| Crystal | Symmetry | Case | measured | Method | Remark | Result |
|---|---|---|---|---|---|---|
| MgPd8 | I4/mmm | (100) surface, 8.3 Å film | - | HSE | - | work function 4.48 eV |
| PdSe2 | Pa-3 | - | PdSe2 (Pbca): volume = 21.20 Å³/atom (diffraction) | GGA-PBEsol | - | volume per atom 19.4 Å^3/atom |
| MgLaZnIn2 | I-4m2, No. 119 | - | - | r²SCAN | - | average DOS within approximately ±0.2 eV of the Fermi level 0.273 states/eV per atom |
| Au5Zn4Ge | P4/mmm, No. 123 | (101) surface plane, d_slab = 6.3 Å | - | GGA-PBEsol | - | work function 4.61 eV |
| Ca2AgAl7 | P4mm, No. 99 | Pb-on-Ag substitution (PbAg), sublattice concentration 1/4 | - | PBEsol+D3(BJ) | - | average DOS within approximately ±0.4 eV of the Fermi level 0.287 states/eV per atom |
| HfSiO4 | I4_1/amd, No. 141 | Rh-on-Hf substitution (RhHf), sublattice concentration 1/8 | undoped HfSiO4 (amorphous): band gap = 6.0 eV | DD-r2SCANH | doubtful | computed max. energy gap near EF 3.153 eV |
| W5Mo3 | P4/mmm, No. 123 | - | - | OFR2 | - | average DOS within approximately ±0.4 eV of the Fermi level 0.537 states/eV per atom |
| MgPt3 | Cmmm | neutral Mg-on-Pt antisite (next to 2 Mg and 10 Pt), 32-atom cell | - | r²SCAN | - | average DOS within approximately ±0.4 eV of the Fermi level 0.582 states/eV per atom |
| Li2TlCl3 | Immm | - | - | PET-OMat-S (machine-learned potential) | - | GH 10.89 GPa; Hill-averaged Young's modulus 28.40 GPa; VRH Poisson's ratio 0.305; aggregate compressional wave velocity VP 3.160 km/s; S-wave velocity of the polycrystalline material 1.675 km/s; ΘD (elastic) 195.6 K |
| SrAuIn | Pnma, No. 62 | (100) surface plane, d_slab = 7.7 Å | - | GGA-PBEsol | - | computed bandgap 0.00 eV |
| TaO2I | Cmcm | sheet, 2 layers | - | SCAN | - | E_vac − E_CBM 4.80 eV |
| Mg8ScPt6 | R-3, No. 148 | - | - | r²SCAN | - | unit-cell parameter a 7.700 Å; length of lattice vector c 16.31 Å |